compound; symmetry; system; functional; remark; result; measured
NiPtFe; I4mm; -; DFT-PBEsol; doubtful; "electronic density of states near the Fermi level (within about 0.2 eV) 0.675 states/eV per atom; near-E_F spin polarization -51.19 %"; -
moncheite (platinum ditelluride); -; -; DFT (LDA); -; "electronic density of states near the Fermi level (within about 0.2 eV) 0.424 states/eV per atom; Fermi-surface average of v_F 6.021 10⁵ m/s"; -
Sr2MgReS6; Fm-3m; -; DFT-r2SCAN; -; electronic density of states near the Fermi level (within about 0.2 eV) 0.615 states/eV per atom; -
AlNi₂Ag; F4̄3m; at p = 3 GPa; DFT (LDA); -; "electronic density of states near the Fermi level (within about 0.2 eV) 0.548 states/eV per atom; Fermi-surface average of v_F 5.856 10⁵ m/s"; -
MnCrC2; Amm2; -; DFT-r2SCAN; -; "electronic density of states near the Fermi level (within about 0.2 eV) 0.433 states/eV per atom; Fermi-surface average of v_F 3.844 10⁵ m/s"; -
3R-CaSi2; R-3m; -; DFT-r2SCAN; -; "electronic density of states near the Fermi level (within about 0.2 eV) 0.190 states/eV per atom; Fermi-surface average of v_F 4.012 10⁵ m/s"; -
mercury(I) bromide (HgBr); I4₁/amd; -; DFT-r2SCAN; -; electronic density of states near the Fermi level (within about 0.2 eV) 0.616 states/eV per atom; -
NbFePb₂O₆; P4/mmm; -; DFT-PBE; -; "electronic density of states near the Fermi level (within about 0.2 eV) 0.229 states/eV per atom; near-E_F spin polarization -47.93 %; largest on-site spin moment 3.635 μB"; PbFe0.5Nb0.5O3 (alloy, rhombohedral perovskite, R3): ordered moment = 0.8 μB (polycrystal, for Fe, 77 K, neutron diffraction)
Nb₂LaKO₆; P4/mmm; -; SCAN; -; electronic density of states near the Fermi level (within about 0.2 eV) 0.286 states/eV per atom; -
VSnSeTe₃; P3m1; -; DFT-PBE; -; "electronic density of states near the Fermi level (within about 0.2 eV) 0.424 states/eV per atom; near-E_F spin polarization -2.80 %; largest on-site spin moment 1.456 μB"; -
Cu₃Ni₃Sb₂; Pmm2; -; DFT (LDA); -; electronic density of states near the Fermi level (within about 0.2 eV) 0.528 states/eV per atom; -
CsCl-type CoBe; -; -; DFT-PBE; -; "electronic density of states near the Fermi level (within about 0.2 eV) 0.942 states/eV per atom; Fermi-surface average of v_F 3.484 10⁵ m/s; near-E_F spin polarization -54.35 %; G_H 119.5 GPa; Young's modulus E in the Hill approximation 298.4 GPa; c11 313.0 GPa"; -
AuCu3-type YIn3; Pm-3m; -; DFT-PBE; -; "electronic density of states near the Fermi level (within about 0.2 eV) 0.458 states/eV per atom; G_H 24.37 GPa; Young's modulus E in the Hill approximation 63.48 GPa; c11 84.18 GPa; c12 38.30 GPa; c44 25.37 GPa"; -
rock-salt hafnium mononitride; Fm3̄m; -; TPSS; -; "electronic density of states near the Fermi level (within about 0.2 eV) 0.306 states/eV per atom; Fermi-surface average of v_F 10.85 10⁵ m/s; direction-averaged Drude plasma frequency 9.221 eV; direction-averaged resistivity scaling figure of merit (ρ_0λ) 6.589 10⁻¹⁶ Ω m²"; HfN (Fm-3m): plasma energy = 8.09 eV (film, 295 K, Drude-Lorentz fit to published optical spectra)
BiMnCaBr; Pmm2; -; DFT-PBE; "not the ground state; doubtful"; "electronic density of states near the Fermi level (within about 0.2 eV) 0.287 states/eV per atom; near-E_F spin polarization -55.58 %"; -
Hf2TiC3; P-3m1; -; LAK; -; electronic density of states near the Fermi level (within about 0.2 eV) 0.114 states/eV per atom; -